First-principles data

| Crystal | Space group | Case | Theory | Remark | Calculated VBM–CBM gap [eV] | experiment |
|---|---|---|---|---|---|---|
| Hg2SSe | P3m1 | -2.25% biaxial strain in the (0001) plane | WC | - | 0.00 | - |
| β′-AgCd | - | - | r²SCAN+D3(BJ) | - | 0.00 | band gap 0 eV (metallic, no gap) |
| monoclinic Zr3Ge3N8 | C2 | (100) biaxial strain, ε = +0.5% | LDA | - | 1.50 | - |
| orthorhombic HfWO5 | Pmma | 5 GPa | WC | doubtful: the gap is so narrow that the bands may be crossed or inverted | 0.07 | - |
| monoclinic TaSbS5 | Pm | - | AM05 | - | 0.36 | - |
| Ta2O5 | Cmmm | - | HSE06@PBE | - | 4.01 | Ta2O5 (Amm2): band gap 4.0 eV (powder, diffuse reflectance) |
| molybdenum(VI) oxide | - | 2D form, in-plane εxx = εyy = +3% | LDA | - | 2.03 | - |
| rhombohedral LaPdCu4 | R3m | - | RPBE | - | 0.00 | - |